DFT results

GeSb₂Se₂Te₂ in R3m, no. 160, freestanding sheet, 2 layers; DFT (PBE) (remark: doubtful); ionization energy: 4.33 eV
wurtzite HgTe in P63mc, (10-10) surface, 15.9 Å film; HSE06 hybrid DFT; ionization energy: 5.28 eV; vs experimental value: HgTe (F-43m): ionisation energy 5.5 eV (photoelectric threshold)
GaAl₂PAs₂(100) in I4̄m2, no. 119, 8.0 Å film; DFT (PBE); ionization energy: 5.28 eV
GaS in R3̄m, no. 166, freestanding sheet, 1 layer; r2SCAN+rVV10; ionization energy: 6.54 eV; vs experimental value: GaS (P63/mmc): ionisation energy 6.5 eV (ultraviolet photoemission in ultrahigh vacuum)
InAlPAs(112̄0) in P3m1, no. 156, 10.3 Å film; HSE06@PBE; ionization energy: 5.49 eV
CsInTe₃(010) in P2₁/c, no. 14, 19.9 Å film; DFT (PBE); ionization energy: 4.26 eV
lautite (CuAsS) in Pnma, no. 62, (010) facet, 5.6 Å film; DFT-LDA; ionization energy: 5.14 eV
CsI, (001) slab, about 8 Å thick, with Tl for the outermost Cs; DFT-LDA; ionization energy: 6.03 eV
rock-salt SrSe in Fm-3m, (110) surface, 11.0 Å film; LAK; ionization energy: 4.27 eV
tetragonal LaOCl in P4/nmm, (100) surface, 4.1 Å film; PBE+D3(BJ); ionization energy: 6.93 eV
CaCl2 in Fm-3m, (110) surface, 9.4 Å film; DFT (PBE); ionization energy: 6.42 eV
bismuthinite (Bi₂S₃), freestanding sheet, 2 layers; HSE06@PBE; ionization energy: 5.95 eV
InAlS3 in Cm, sheet, 2 layers; HSE06 hybrid DFT (remark: doubtful); ionization energy: 7.10 eV
hexagonal LiIO₃(101̄0), 4.7 Å film; DFT (PBEsol); ionization energy: 6.28 eV
Sn₄S₅Se₃, freestanding sheet; WC (remark: doubtful); ionization energy: 6.13 eV
Ag₂AlGaAs₂I₂(100) in C2, no. 5, 15.3 Å film; HSE06@PBE; ionization energy: 5.23 eV
cubic GaN(110), 11.1 Å film; PBE+D3(BJ); ionization energy: 5.75 eV; vs experimental value: GaN (P63mc): ionisation energy 7.5 eV (p-type; sum of electron affinity and band gap)
NiClI in R3m, no. 160, freestanding sheet, 1 layer; rev-vdW-DF2 (remark: doubtful); ionization energy: 6.17 eV
2H-PbI₂, freestanding sheet, 3 layers; PBE+D3(BJ); ionization energy: 6.16 eV
LaScAl2O6 in Imm2, (100) surface, 10.7 Å film; DFT-LDA (remark: doubtful: the cells may differ in a second way, such as a distortion that only some of them made, so their differences needn't come from the stated change); ionization energy: 5.89 eV
MgO, (110) slab, about 12 Å thick; DFT (PBEsol); ionization energy: 4.67 eV
ZrHfO₄(001) in P2/c, no. 13, 5.3 Å film; HSE06@PBE; ionization energy: 7.11 eV
Sc₂InN₃(101̄0) in P3̄m1, no. 164, 14.0 Å film; HSE06 hybrid DFT; ionization energy: 4.01 eV
Ga₂AlN₃(010) in Immm, no. 71, 4.2 Å film; DFT (PBEsol); ionization energy: 4.65 eV